Computed values

* CuAuO2 (P21/c), temperature: 600, bands: hse06, carriers: holes, doping: 19: AMSET without the carriers' screening of phonons (r²SCAN's bands fitted to HSE06's, with spin-orbit coupling) p-type Seebeck coefficient S (10¹⁹ cm⁻³, 600 K, AMSET) 604 μV/K, maximum p-type power factor at 600 K from AMSET 12.8 μW/(cm K²), AMSET best-axis power factor S²σ at optimal hole doping at 600 K 20.1 μW/(cm K²), best-to-worst-axis S²σ ratio at 600 K from AMSET, at the hole concentration that maximises the best-axis S²σ 2.3, p-type zT_max at 600 K for an assumed κ_lat 0.61
* Re2SiO6 (P-31m), temperature: 300: DFT (r2SCAN) lattice contribution to the thermal conductivity at 300 K, maximized over direction (Boltzmann equation, r2SCAN functional) 60.78 W/(m·K), lattice contribution to the thermal conductivity at 300 K (directional average, single isotope per element, r2SCAN + BTE) 59.28 W/(m·K), four-phonon scattering fraction for heat-carrying modes at 300 K from the Boltzmann transport equation with r2SCAN 1.0 %, phonon MFP at 50% of cumulative κL at 300 K from the Boltzmann transport equation with r2SCAN 239.8 nm, lattice contribution to the thermal conductivity along a at 300 K (Boltzmann transport, r2SCAN functional) 60.78 W/(m·K), BTE-calculated b-direction phonon thermal conductivity κph at 300 K in r2SCAN 60.78 W/(m·K)
* IrBO3 (R-3c), (10-14) surface: DFT (r2SCAN) surface energy γ 1.58 J m-2
* (01-11) Si4C4O surface (P-3m1): DFT (r2SCAN) surface energy γ 2.75 J m-2
* K14Cu30Au15 (P4/mmm): DFT (r2SCAN) net magnetic moment μ 0.00 μB/atom
* CaNi2O4 (Pnma): r²SCAN+U formation energy -1.67 eV/atom
* ZnNi4O8 (Imm2): r²SCAN+U shear elastic modulus 63 GPa, modulus of elasticity 167 GPa
* SnAs3 (Pnnm), temperature: 300: Boltzmann equation in r²SCAN lattice thermal conductivity (κxx + κyy + κzz)/3 at 300 K (r2SCAN, BTE) 7.37 W/(m·K), κ_lat along the lowest-conductivity axis (T = 300 K, r²SCAN) 1.64 W/(m·K), lattice thermal conductivity anisotropy κ_max/κ_min at 300 K (r2SCAN) 10.7, average frequency-normalised phonon broadening at 300 K at the r2SCAN level 0.6 %, relative coherence contribution to the lattice thermal conductivity at 300 K (BTE, r2SCAN) 0.91 %
* Fe2Al3Ti5N10 (P3m1): DFT (r2SCAN) ρ 4.74 g/cm³, energy relative to competing phases 39 meV atom⁻¹, E_coh 6.04 eV/atom, total density of states (TDOS) at EF 0.26 per eV per atom
* BaMgZnP2 (P3m1): r²SCAN+rVV10 formation energy -0.96 eV/atom
* (041) Ag2HgBr4 surface (Cmmm): r²SCAN+rVV10 surface energy γ 0.32 J m-2
* LuHO (F-43m), temperature: 300, grain: 20, mass of: H, mass: 19.0: Boltzmann equation in r²SCAN, with H's mass set to 19 coherence fraction κC/(κP + κC) at 300 K from r2SCAN BTE calculations with one element's mass modified 1.00 %, r2SCAN BTE 4ph share of heat-carrying phonon scattering at T = 300 K with mass substitution on one element 5.0 %, Λ50 at 300 K (phonon BTE, r2SCAN, mass of one element changed) 101.9 nm, κph,a (300 K, r2SCAN BTE, modified mass for one atomic species) 16.74 W/(m·K), b-axis lattice thermal conductivity at 300 K (BTE, r2SCAN) with the atomic mass of one element changed 16.74 W/(m·K), κph ∥ c (300 K, phonon BTE, DFT-r2SCAN, modified mass for one element) 16.74 W/(m·K)
* Cs4TeI2 (Cmmm): r²SCAN+rVV10 shear elastic modulus 3 GPa, modulus of elasticity 7 GPa
* monoclinic TaS3 (P21/m): vdW-DF3-opt2 ρ 6.23 g/cm³, energy relative to competing phases -69 meV atom⁻¹, total density of states (TDOS) at EF 0.11 per eV per atom [experiment: density = 6.2 g/cm³ (monoclinic, X-ray diffraction)]
* ordered Cd0.5Zn0.5As2 (F222): r²SCAN+rVV10 calculated bandgap 0.78 eV
* La2GeTe (R-3m): Boltzmann transport at a constant relaxation time (r²SCAN's bands fitted to HSE06's, with spin-orbit coupling) Fermi surface complexity factor at 300 K for a hole concentration of 10²⁰ cm⁻³ 1.8
* Ca3PtP2 (Pnma): HSE06, harmonic mean vibration frequency ⟨ω⟩ of platinum atoms at the HSE06 level 80 cm^-1
* W3O6(P2O7) (Amm2): r²SCAN+rVV10 volume per atom 13.8 Å³ per atom [experiment: W3O6(P2O7) (Pnma): volume = 13.77 Å³/atom (diffraction)]
* Ag2Sn (P-3m1): r²SCAN+rVV10 formation energy 0.12 eV/atom
* CsSc2SbO6 (R-3): DFT (r2SCAN) bulk modulus B0 54 GPa
* Li2ZnGa (F-43m): r²SCAN, from the optical spectrum Drude plasma energy ħω_p 7.39 eV
* PF3 (R3m): hybrid DFT (HSE06) calculated smallest direct gap 7.65 eV
* MgAl2SiN4 (I-42m): Boltzmann equation in r²SCAN relative coherence contribution to the lattice thermal conductivity at 300 K (BTE, r2SCAN) 0.15 %, lattice thermal conductivity anisotropy κ_max/κ_min at 300 K (r2SCAN) 1.1, κ_lat along the lowest-conductivity axis (T = 300 K, r²SCAN) 118.84 W/(m·K), average frequency-normalised phonon broadening at 300 K at the r2SCAN level 0.2 %, lattice thermal conductivity (κxx + κyy + κzz)/3 at 300 K (r2SCAN, BTE) 123.40 W/(m·K)
* Li2MnF6 (R3): r²SCAN+U volume per atom 10.6 Å³ per atom [experiment: Li2MnF6 (P-3m1): volume = 10.44 Å³/atom (diffraction)]